Computed values

| formula | space group | theory | cell volume per atom [Å3/atom] | experiment |
|---|---|---|---|---|
| MgZnSi2P4 | Pc | r²SCAN+rVV10 | 19.8 | - |
| NdCrGeO5 | Pbam | r2SCAN | 11.6 | - |
| La4SbO4Cl | Cmmm | r2SCAN | 21.9 | - |
| LaVO4 | I4_1/a | r2SCAN | 13.5 | LaVO4 (P21/c): volume 13.90 Å³/atom (293 K, diffraction) |